DFT results

Crystal  Case  Method  Computed smallest valence-to-conduction band gap at the same k-point [eV]  Energy difference ΔE with respect to the unstrained lattice [meV atom⁻¹]  Uniaxial stress (tension positive) [GPa]  expt.
open-framework Si (Si24)  uniaxially strained by +1.6% along [010]  HSE06 hybrid DFT  1.157  3.276  3.025  unstrained Si (Cmcm): smallest direct gap 1.39 eV (powder, optical absorption edge)